Calculated properties

rock-salt BaTe in Fm-3m by PBEsol on HSE06 bands with spin–orbit coupling => directionally averaged electron mobility at room temperature 55.66 cm²/(V s), one-third of the trace of the hole mobility tensor at room temperature 39.07 cm²/(V s)
AlN in F-43m by PBEsol on HSE06 bands with spin–orbit coupling (remark: doubtful) => directionally averaged electron mobility at room temperature 604.0 cm²/(V s); vs measured: AlN (P63mc): electron mobility 426 cm²/(V s)
delafossite AgInO2 in R-3m, -0.5% biaxial strain in the (0001) plane by PBEsol on HSE06 bands with spin–orbit coupling => directionally averaged electron mobility at room temperature 347.2 cm²/(V s), electron mobility at room temperature averaged over directions in the strained plane 302.8 cm²/(V s), electron mobility perpendicular to the strained plane at room temperature 436.1 cm²/(V s), one-third of the trace of the hole mobility tensor at room temperature 19.19 cm²/(V s), average μh in the strain plane at room temperature 20.43 cm²/(V s), μp normal to the strained plane at room temperature 16.72 cm²/(V s); vs measured: AgInO2 (delafossite, R-3m): electron mobility 1.4 cm²/(V s) (film, 3.3e+20 carriers per cm³, 298 K, Hall mobility, n-type, Sn doped)
CuAu-ordered GaAlN2 in P-4m2 by PBEsol on HSE06 bands with spin–orbit coupling (remark: doubtful) => directionally averaged electron mobility at room temperature 1051 cm²/(V s), μe,ab (300 K) 1118 cm²/(V s), electron mobility at room temperature averaged over directions in the strained plane 1118 cm²/(V s); vs measured: Al0.5Ga0.5N (alloy, P63mc): electron mobility 74 cm²/(V s) (film, 4.4e+18 carriers per cm³, n-type, Si-In co-doped), electron mobility 33.6 cm²/(V s) (film, doped, 1.4e+18 carriers per cm³, 295 K, Hall mobility, van der Pauw Hall effect)